DFT results

## LiNO₃ (lithium nitrate) in No. 167
MACE-MPA-0 (a learned potential that was trained on PBE), at its own relaxed structure and not DFT's results
formation enthalpy: -0.91 eV per atom
experimental value: formation enthalpy = -482.9 kJ/mol (298.15 K, National Bureau of Standards evaluation of thermochemical measurements)

## Ba2YbTaO6 in Fm-3m
BLYP results
cell volume per atom: 15.7 Å³/atom
experimental value: volume = 14.77 Å³/atom (diffraction)

## crocoite (lead chromate)
vdW-DF-cx results
modulus of elasticity in shear (isotropic): 22.1 GPa
polycrystalline elastic modulus E: 57.9 GPa
Poisson coefficient ν in the isotropic approximation: 0.308
single-crystal elastic constant C11: 113 GPa
single-crystal elastic constant C12: 22.2 GPa
single-crystal elastic constant C13: 32.0 GPa

## γ-TiAl in P4/mmm
RPBE results
B0: 108 GPa
experimental value: TiAl (γ, P4/mmm): bulk modulus = 110 GPa (298 K)

## orthorhombic aluminum tungstate
RPBE results
B0: 69 GPa

## matlockite-type strontium fluorochloride in No. 129
PBE0 results
B0: 50 GPa
experimental value: bulk modulus = 61 GPa

## HgSO4 in Pmn21
r2SCAN+D3 results
a: 6.621 Å
lattice parameter b: 4.760 Å
lattice constant c: 4.817 Å
experimental value: a = 6.581, b = 4.785, c = 4.821 Å (diffraction, on the paper's own axes)

## Pb₄Ga₄GeS₁₂ in No. 114, on the r2SCAN structure
HSE06 results
theoretical band gap: 3.13 eV
experimental value: band gap = 2.35 eV (tetragonal, approximate)

## rock-salt NaCl in Fm-3m
B3LYP results
modulus of elasticity in shear (isotropic): 14.7 GPa
polycrystalline elastic modulus E: 36.7 GPa
Poisson coefficient ν in the isotropic approximation: 0.246
single-crystal elastic constant C11: 46.8 GPa
single-crystal elastic constant C12: 12.7 GPa
single-crystal elastic constant C13: 12.7 GPa
experimental value: shear modulus = 14.8 GPa (treated as isotropic solid), Young's modulus = 38 GPa (cubic, polycrystal, 293 K), Poisson's ratio = 0.25 (cubic, polycrystal, 293 K), C11 = 48.7 GPa (halite, single crystal), C12 = 12.6 GPa (single crystal)

## wolframite nickel tungstate
revPBE results
static relative permittivity: 20.8
experimental value: static permittivity = 13.3 (wolframite, ceramic, at microwave frequency)

## spinel zinc chromite
PBEsol results
B0: 196 GPa
experimental value: bulk modulus = 183.1 GPa (spinel)

## CsLu₇S₁₁ in No. 64
BEEF-vdW results
cell volume per atom: 26.0 Å³/atom
experimental value: volume = 25.13 Å³/atom (293 K, diffraction)

## beta-cobalt aluminide
B3LYP results
formation enthalpy: -0.55 eV per atom
experimental value: formation enthalpy = -110 kJ/mol, or -0.56 eV/atom (thermochemical measurement)

## chromium aluminum carbide MAX phase
vdW-DF2 results
cell volume per atom: 11.7 Å³/atom

## cubic iron germanide
LAK results
longitudinal velocity of sound: 4.71 km s⁻¹
transverse acoustic velocity: 2.66 km s⁻¹
TD: 363 K
experimental value: Debye temperature = 390 K (cubic B20, single crystal, calorimetric, low-temperature specific heat)

## γ-Ag2WO4 in Fd-3m
BEEF-vdW results
theoretical band gap: 1.88 eV
experimental value: band gap = 3.21 eV (powder, diffuse reflectance)

## K3Mo10O30 in C2/m
r2SCAN+U results
cell volume per atom: 14.2 Å³/atom
experimental value: volume = 14.08 Å³/atom (diffraction)

## Sr₄V₂O₄(Se₂O₅)(SeO₃)₄ in No. 43
revPBE+D3 results
theoretical band gap: 2.63 eV
experimental value: band gap = 2.66 eV (powder, UV-vis diffuse reflectance)

## cubic niobium-tin
r2SCAN0 results
formation enthalpy: -0.33 eV per atom
experimental value: NbSn0.3333 (alloy, Pm-3n): formation enthalpy = -21.59 kJ/mol (298 K, Knudsen effusion mass spectrometry at high temperature)

## Zr₂InC MAX phase
HSE06 results
B0: 129 GPa
experimental value: bulk modulus = 127 GPa (211 MAX phase, hexagonal, powder, high-pressure XRD in DAC)

## Cr₂(SO₄)₃ (chromium(III) sulfate) in No. 148
r2SCAN+U results
a: 8.139 Å
lattice constant c: 22.098 Å
experimental value: a = 8.132, c = 21.943 Å (hexagonal)

## scheelite YLF
HSEsol results
formation enthalpy: -3.97 eV per atom

## dioptase (CuSiO₃·H₂O)
AM05 results
theoretical band gap: 0.59 eV
experimental value: band gap = 3.8 eV (rhombohedral dioptase, hexahydrate, powder, 300 K, UV-VIS reflectance)

## Tl-2212 (Tl-2212)
r2SCAN0 results
TD: 364 K
experimental value: Debye temperature = 260 K (calorimetric)

## CsSmGeSe4 in P212121
rVV10 results
a: 6.827 Å
lattice parameter b: 7.166 Å
lattice constant c: 18.334 Å
experimental value: a = 6.707, b = 7.067, c = 18.334 Å (298 K, diffraction, on the paper's own axes)

## Cs₃Sb₂I₉ (cesium antimony iodide) in No. 164
PBE results
cell volume per atom: 49.4 Å³/atom
experimental value: volume = 45.73 Å³/atom (diffraction)

## diamond-cubic germanium in No. 227
vdW-DF-cx results
remark: the same as without the splitting, since it has no polar mode
ω_max(Γ) with LO-TO splitting: 286 1/cm
experimental value: zone-centre LO phonon = 298 cm⁻¹ (diamond, 290 K)

## BaCuSeF in P4/nmm
r2SCAN results
lattice constant c: 9.166 Å
experimental value: a = 4.239, c = 9.122 Å

## orthorhombic dicobalt silicide
HSEsol results
formation enthalpy: -0.28 eV per atom
experimental value: formation enthalpy = -27.6 kcal/mol (298 K, listed as formation energy)

## Tl₃AsSe₃ (thallium arsenic selenide) in No. 160
r2SCAN results
formation enthalpy: -0.39 eV per atom

## beta-cadmium tellurite, on the r2SCAN structure
PBE0 results
theoretical band gap: 4.55 eV
experimental value: CdTeO3 (phase not stated): band gap = 3.9 eV (direct)

## nine-layer rhombohedral barium ruthenate
RPBE results
cell volume per atom: 14.6 Å³/atom
experimental value: volume = 13.78 Å³/atom (diffraction)